ScGaAl2O6 (R3) (+2.4% biaxial strain in the (10-10) plane) was studied in DFT (LDA), where its conduction-band effective mass equals 0.44 mₑ.
Within SevenNet-l3i5 (machine-learned potential), MoPtSe4 (P-6m2) (remark: doubtful: it includes the strain energy of another functional's geometry) is found to have an enthalpy of formation of -0.3 eV per atom.
Within DFT-r2SCAN, Sn (I-43d) (remark: doubtful) is found to have an atomic volume of 28 Å3/atom. In the lab, Sn (I41/amd) shows a volume of 27.05 Å³/atom (diffraction).
Within GFN1-xTB (tight binding), CuPt-ordered GaAlAs2 (-1.5% uniaxial strain along [0001]) is found to have an atomic volume of 23 Å3/atom.